Formula	Space group	System	Method	Cell volume per atom [Å³/atom]	expt.
rhombohedral AuSbTe₂	R3m	under biaxial strain of -1% in the (0001) plane	PET-MAD-S 1.6 (machine-learned potential)	27.4	-
CsCuCl3	C2221	+1% biaxial strain in the (001) plane	SevenNet-0 (machine-learned potential)	29.4	unstrained CsCuCl3 (P6122): volume = 26.94 Å³/atom (diffraction)
cubic cesium rubidium bismuth fluoride (Cs₂RbBiF₆)	Fm3̄m	under biaxial strain of +1.6% in the (001) plane	PET-OMat-S (machine-learned potential)	25.4	unstrained Cs2RbBiF6 (Fm-3m): volume = 22.96 Å³/atom (diffraction)
trigonal cadmium zinc sulfide (CdZn₂S₃)	P3m1	under uniaxial strain of -3% in the [112̄0] direction	DFT (PBE)	21.7	-
trigonal Al₂Ga₂N₃As	P3m1	-	SevenNet-0 (machine-learned potential)	13.4	-
monoclinic FeZn₁₃ intermetallic	C2/m	under biaxial strain of +1.6% in the (001) plane	DFT (PBEsol)	14.0	unstrained FeZn13 (C2/m): volume = 14.66 Å³/atom (293 K, diffraction)
orthorhombic cadmium magnesium oxide (Cd₃Mg₄O₇)	Imm2	under uniaxial strain of +1% in the [010] direction	DFT-LDA	13.4	-
Cd2TiSnO6	R3	+1% biaxial strain in the (0001) plane	PET-OMAD-S (machine-learned potential)	12.5	-